DFT results

formula; symmetry; theory; remark; result; measured
SnSe2; P2_1/c; hybrid DFT (HSE06); -; calculated band-gap energy 2.3 eV; SnSe2 (P-3m1): optical gap = 1.21 eV (300 K, piezoreflectance)
InAsS; Pnma; DFT (LDA); with a line 87% as strong at 201 cm⁻¹; wavenumber of the most intense Raman band in the region above 50 cm⁻¹ 58 cm^-1; -
NaSr7; Fm-3m; DFT (r2SCAN); -; calculated band-gap energy 0.0 eV; -
CaZn2F6; C2/m; DFT (r2SCAN); -; "mass density 3.88 g/cm3; energy relative to competing phases 37 meV atom⁻¹; E_coh 4.25 eV atom⁻¹"; -
V4CN; C2/m; DFT (r2SCAN); -; net magnetization 0.0 Bohr magnetons per atom; -
Li2Ca3Zn2P4; C2/m; hybrid DFT (HSE06); -; calculated band-gap energy 1.4 eV; -
SrLaMnSbO6; Pc; hybrid DFT (HSE06); -; calculated direct band gap 3.25 eV; -
GaGeO3(2-1-12) slab; P-31m; DFT (r2SCAN); -; specific surface energy 1.2 J/m^2; -
Fe7Ni; Im-3m; r2SCAN, from the optical spectrum; -; ħω_p (Drude) 5.89 eV; -
NaErF4(111) slab; I4_1/amd; DFT (r2SCAN); -; specific surface energy 0.6 J/m^2; -
Sr3CdIrO6; R-3c; DFT (r2SCAN); -; "TDDFT absorption depth at 30.4 nm 14.0 nm; TDDFT absorption depth at 58.4 nm 10.2 nm; TD-DFT reflectivity R at λ = 30.4 nm 2.14 %; TD-DFT reflectivity R at λ = 58.4 nm 4.77 %"; -
CdGaSbTe; R3m; derived from AMSET without the carriers' screening of phonons (r2SCAN's bands fitted to HSE06's, with spin-orbit coupling), and from the phonons' Boltzmann equation (r2SCAN+rVV10); -; peak p-type ZT at 600 K with the lattice thermal conductivity scaled from 300 K 0.303; -
M-type GdTaO4; C2/c; DFT (r2SCAN); without scattering by spins; "κ_lat along the a axis at 300 K from the phonon Boltzmann equation in r2SCAN 6.24 W m-1 K-1; b-axis lattice thermal conductivity at 300 K from the Boltzmann transport equation with r2SCAN 4.36 W m-1 K-1; c-axis κ_lat at 300 K from first-principles Boltzmann transport (r²SCAN) 6.28 W m-1 K-1; directionally averaged lattice thermal conductivity κl at 300 K for a monoisotopic composition (Peierls–Boltzmann equation, r2SCAN) 5.51 W m-1 K-1; r2SCAN-BTE phonon thermal conductivity at 300 K, maximised over all directions 6.37 W m-1 K-1"; -
Cu2GaAlSeS3; P1; DFT (r2SCAN); -; "κ_lat along the a axis at 300 K from the phonon Boltzmann equation in r2SCAN 7.40 W m-1 K-1; b-axis lattice thermal conductivity at 300 K from the Boltzmann transport equation with r2SCAN 7.01 W m-1 K-1; c-axis κ_lat at 300 K from first-principles Boltzmann transport (r²SCAN) 7.28 W m-1 K-1; Λ50 at 300 K (phonon BTE, r2SCAN) 216.0 nm; directionally averaged lattice thermal conductivity κl at 300 K for a monoisotopic composition (Peierls–Boltzmann equation, r2SCAN) 7.29 W m-1 K-1; r2SCAN BTE 4ph share of heat-carrying phonon scattering at T = 300 K 10.8 %"; -
Ho3GaTe2; C2/m; r2SCAN+rVV10; -; "mass density 8.27 g/cm3; energy relative to competing phases 15 meV atom⁻¹; DOS at EF 0.22 per eV per atom"; -
Ta3SiN4; Pm-3m; DFT (r2SCAN); -; cell volume per atom 11 A^3/atom; -